Calculated properties

1. AsSbSeTe2, 2D sheet: LDA (remark: doubtful) E_vac − E_CBM 4.96 eV
2. Sn4AsF4Cl in Cm, monoclinic, +3% biaxial strain in the (010) plane: vdW-DF2 strain energy E_s 4.804 meV per atom, average in-plane stress (tensile positive) 0.969 GPa
3. InTe in I4/mcm, tetragonal: LDA incompressibility 30 GPa; vs experiment: bulk modulus 28.7 GPa (high-pressure diffraction)
4. HfZr3O8 in I-42m, tetragonal, +1% uniaxial strain along [001]: SevenNet-0+D3(BJ) (machine-learned potential) strain energy E_s 0.760 meV per atom, tension-positive uniaxial stress 2.142 GPa
5. BaSrTi2O6 in R3m, rhombohedral: PBEsol lattice parameter along the a axis 5.570 angstrom, unit-cell parameter c 13.68 angstrom, calculated density 5.650 g/cm³, mean nearest-neighbour (NN) spacing 2.057 angstrom
6. In4GaAlN6 in Cm, -2.4% uniaxial strain along [100]: r2SCAN lattice parameter along the a axis 5.766 angstrom, unit-cell edge length b 10.35 angstrom, unit-cell parameter c 5.512 angstrom, calculated density 6.462 g/cm³, mean nearest-neighbour (NN) spacing 1.990 angstrom, d_min(Ga–first shell) 1.943 angstrom
7. GeSiO4 in Cmmm, orthorhombic: BLYP atomic volume 9.3 Å³ per atom
8. half-Heusler TiPtGe in F-43m: PBE directional harmonic mean hole mass ⟨1/m_h*⟩⁻¹ 0.643 m_0